Task: estimate the r2SCAN+U result for MgNiO<sub>3</sub> in Pnma.
Answer: volume 9 Å³/atom

Task: estimate the r2SCAN result for CaTiIr2Al in I-4m2.
Answer: volume 19 Å³/atom

Q: What does r2SCAN give for Ag<sub>3</sub>NbO<sub>4</sub> in Pmn2<sub>1</sub>?
A: The volume is 16 Å³/atom.

Task: estimate the r2SCAN result for IrPt4Cu3 in I4/mmm.
Answer: volume 14 Å³/atom

Task: estimate the r2SCAN result for tetragonal La3AgN3 in P4/mmm, no. 123.
Answer: volume 19 Å³/atom

Task: estimate the r2SCAN result for LaNi<sub>4</sub>In<sub>6</sub> in I-42m.
Answer: volume 20 Å³/atom

Q: What does r2SCAN give for Ti<sub>5</sub>Nb<sub>5</sub>Si<sub>6</sub> in Amm2?
A: The volume is 16 Å³/atom.

Task: estimate the r2SCAN result for TiPtZn<sub>2</sub> in P2<sub>1</sub>/m.
Answer: volume 15 Å³/atom

Q: What does r2SCAN give for NbFeCoIr in Pmmm?
A: The volume is 13 Å³/atom.

Q: What does r2SCAN give for LiPd2O4 in Imma?
A: The volume is 11 Å³/atom.

Q: What does r2SCAN+rVV10 give for Tb<sub>5</sub>CuBi<sub>3</sub> in P-62m?
A: The volume is 26 Å³/atom.

Task: estimate the r2SCAN result for BaPtZn in P-6m2.
Answer: volume 26 Å³/atom

Q: What does r2SCAN give for MnZrTiSe4 in Cm?
A: The volume is 22 Å³/atom.

Q: What does r2SCAN give for Ba<sub>8</sub>PtAu<sub>2</sub> in C2/m?
A: The volume is 49 Å³/atom.

Q: What does r2SCAN+U give for Li<sub>2</sub>MnCl<sub>6</sub> in P2<sub>1</sub>/c?
A: The volume is 22 Å³/atom.

Task: estimate the r2SCAN result for Sc<sub>2</sub>Pd<sub>8</sub>Te in P4/mmm.
Answer: volume 17 Å³/atom

Q: What does r2SCAN give for Sr<sub>3</sub>AgAl<sub>3</sub> in C2/m?
A: The volume is 30 Å³/atom.

Task: estimate the r2SCAN+rVV10 result for TlAgMgCl<sub>6</sub> in P-31c.
Answer: volume 24 Å³/atom

Q: What does r2SCAN give for YSbO<sub>2</sub>S in P2<sub>1</sub>/m?
A: The volume is 18 Å³/atom.

Q: What does r2SCAN give for Fe3Ru in Pmmn?
A: The volume is 12 Å³/atom.

Q: What does r2SCAN give for Sr<sub>3</sub>NiZn<sub>2</sub> in Pnma?
A: The volume is 30 Å³/atom.

Q: What does r2SCAN+rVV10 give for C<sub>8</sub>H<sub>7</sub>IO<sub>3</sub> in P-1?
A: The volume is 11 Å³/atom.

Task: estimate the r2SCAN+U+rVV10 result for MgNi<sub>3</sub>F<sub>8</sub> in R-3m.
Answer: volume 11 Å³/atom

Q: What does r2SCAN give for CaZn2Ge2 in C2/m?
A: The volume is 19 Å³/atom.
In experiments on CaZn2Ge2 (I4/mmm), the volume is 19.23 Å³/atom (diffraction).

Q: What does r2SCAN+rVV10 give for C<sub>4</sub>H<sub>11</sub>ClSi in Pna2<sub>1</sub>?
A: The volume is 10 Å³/atom.
When it is measured, the volume is 10.95 Å³/atom (160 K, diffraction).

Q: What does r2SCAN+U give for CsKUF<sub>6</sub> in P312?
A: The volume is 25 Å³/atom.

Task: estimate the r2SCAN+U result for orthorhombic DyNi(SO4)(OH)3 in Pnma, orthorhombic.
Answer: volume 10 Å³/atom
Experimentally, DyNi(SO4)(OH)3 (Pnma) has a volume of 9.89 Å³/atom (293 K, diffraction).

Q: What does r2SCAN give for LaZn<sub>2</sub>In in Pmma?
A: The volume is 22 Å³/atom.

Q: What does r2SCAN give for BaPuO<sub>4</sub> in Pbcm?
A: The volume is 16 Å³/atom.

Q: What does r2SCAN+rVV10 give for CsNaTlAs in Imm2?
A: The volume is 36 Å³/atom.

Q: What does r2SCAN+U+rVV10 give for ZnIn<sub>2</sub>CrCl<sub>6</sub> in Cm?
A: The volume is 26 Å³/atom.

Q: What does r2SCAN give for Zr<sub>3</sub>Ti in Imm2?
A: The volume is 22 Å³/atom.